Simulation summary

OFR2 predicts that SrCaLaTaO6 (Cm) has a volume of 15 Å³ per atom.
SCAN+rVV10 predicts that Ga7N2P2As3 (R3m) (under biaxial strain of +1.5% in the (0001) plane) has a volume of 19 Å³ per atom.
Experiment gives Ga4GeO8 (C2/m) a volume of 10.84 Å³/atom (diffraction). DFT (PBEsol) predicts that α-Ga4GeO8 has a volume of 11 Å³ per atom.
HSE06 hybrid DFT gives Pb5Se4Te (R-3m) (at 8 GPa) a volume of 27 Å³ per atom.